Computed values

Q: What does r2SCAN give for Y₃GeN₃O₂ (Fmm2, No. 42) (biaxial ε_∥ = -0.75%, (001) plane)?
A: The unit-cell parameter a is 9.055 angstrom, the b-axis length is 11.00 angstrom, the cell length c is 9.009 angstrom, the ρ_calc is 6.119 g/cc, the mean nearest-neighbor separation is 2.050 angstrom and the distance from yttrium to the closest atom in its first coordination shell is 2.213 angstrom.

Q: What does PBE give for MnAs₂P₂ (C2/c, No. 15)?
A: The unit-cell parameter a is 5.323 angstrom, the b-axis length is 11.01 angstrom, the cell length c is 6.239 angstrom and the conventional unit-cell parameter β is 112.0 degrees.

Q: What does LDA (VWN) give for EuZnSi (Immm, No. 71) (biaxial ε_∥ = +1.6%, (100) plane)?
A: The net magnetization is 2.3 μB per atom.

Task: estimate the PBE result for diamond (carbon) (biaxial ε_∥ = -0.75%, (111) plane).
Answer: mean atomic volume 6 Å^3/atom
In experiments on unstrained C (Fd-3m), the volume is 5.67 Å³/atom (303 K, diffraction).

Q: What does PW91 give for WMoTe₄ (P6̄m2, No. 187)?
A: The calculated lowest direct band-gap energy E_dir is 0.912 eV.

Task: estimate the LAK result for Sn2Si3 (Imm2) (remark: doubtful: it includes the strain energy of another functional's geometry).
Answer: ΔE_f 0.2 eV/atom

Q: What does rigid-ion Morse (force field) give for scandium aluminate (R3̄, No. 148) (ordered R3 structure with 36% unlike-atom pairs)?
A: The incompressibility is 230 GPa.
In experiments on ScAlO3 (orthorhombic perovskite, Pnma), the bulk modulus is 218 GPa (298 K).

Q: What does RPBE give for CuCd₃Zn₄O₈ (Cm, No. 8)?
A: The average DOS within approximately ±0.4 eV of the Fermi level is 0.216 states/eV per atom, the spin polarization ratio near the Fermi energy is -70.45 % and the largest local magnetic moment (spin contribution) is 0.544 μB.